Simulation summary

SnSi11 [#5], in the unit cell of GeSi11
functional: LDA
calculated Eg^dir: 0.432 eV

ZrSiC2 [R3m]
functional: HSE06@PBE
calculated Eg^dir: 1.796 eV

rock-salt NaCl
functional: GGA-PBEsol
calculated Eg^dir: 5.082 eV
lab value: band gap = 9.0 eV (approximate value)

InSbSe2Te [R3m]
functional: HSE03
calculated Eg^dir: 1.145 eV

Ge2Bi2Te5 [#8]
functional: GGA-PBEsol
remark: doubtful: the gap is so narrow that the bands may be crossed or inverted
calculated Eg^dir: 0.304 eV

zinc-blende gallium(III) phosphide [#216]
functional: GGA-PBE
calculated Eg^dir: 1.490 eV
lab value: smallest direct gap = 2.9 eV (300 K)

Co2GeS2Se [#4], (010)-plane biaxial strain: +2.4%
functional: GGA-PBEsol
remark: doubtful: the gap is so narrow that the bands may be crossed or inverted
calculated Eg^dir: 0.494 eV

Cs4NaLiSb2Cl12 [I4/mmm]
functional: HSE06@PBE
calculated Eg^dir: 1.801 eV

ZrPdSn [F-43m], +1.5% biaxial strain in the (111) plane
functional: GGA-PBEsol
calculated Eg^dir: 0.924 eV

WO2F2 (tungsten dioxydifluoride) [#26], (100)-plane biaxial strain: +1%
functional: HSE06@PBE
calculated Eg^dir: 4.822 eV

SnGeTi2O8 [#143]
functional: LDA
calculated Eg^dir: 3.518 eV

β-cristobalite silicon dioxide [#227], +1% biaxial strain in (111), no Poisson relaxation
functional: PBE0@PBE
calculated Eg^dir: 7.875 eV
lab value: unstrained SiO2 (P42/mnm): optical gap = 8.75 eV (single crystal, 290 K, optical absorption threshold)

Ta2O5 (tantalum(V) oxide) [#65]
functional: PBE0@PBE
calculated Eg^dir: 5.203 eV
lab value: Ta2O5 (Amm2): band gap = 4.0 eV (powder, diffuse reflectance)

Sn2S3Se [#46], (001)-plane biaxial strain: -1%
functional: GGA-PBEsol
calculated Eg^dir: 0.627 eV

MgCd2HgS4 [#156]
functional: GGA-PBEsol
calculated Eg^dir: 0.749 eV

zircon-type lutetium orthophosphate
functional: GGA-PBEsol
calculated Eg^dir: 5.932 eV
lab value: optical gap = 8.6 eV (host exciton creation energy)

BiSbSe3, sheet
functional: HSE03
calculated Eg^dir: 1.361 eV

β′-molybdic oxide, (001)-plane biaxial strain: +1%
functional: GGA-PBEsol
calculated Eg^dir: 1.228 eV
lab value: MoO3 (orthorhombic alpha-MoO3, Pnma): smallest direct gap = 3.2 eV (nanostructure, diffuse reflectance spectroscopy)

K6MnSe4 [#186], ↑↓↑↓ spin stacking of (0001) planes
functional: r2SCAN0
calculated Eg^dir: 3.519 eV
largest atomic spin magnetic moment: 4.483 Bohr magnetons

MoSSe [#186]
functional: GW (G0W0@PBE)
remark: doubtful
calculated Eg^dir: 2.018 eV

Pb2Ge2Se2TeS [#6]
functional: HSE06@PBE
calculated Eg^dir: 0.822 eV

zinc-blende indium(III) nitride
functional: HSE
calculated Eg^dir: 0.543 eV
lab value: band gap = 0.61 eV (zincblende, direct)

HfTiO4 (hafnium titanate) [#119], -1% uniaxial deformation along [001]
functional: HSE
calculated Eg^dir: 3.996 eV

CdZnO2 [#156], (0001)-plane biaxial strain: +1%
functional: HSEsol
calculated Eg^dir: 1.344 eV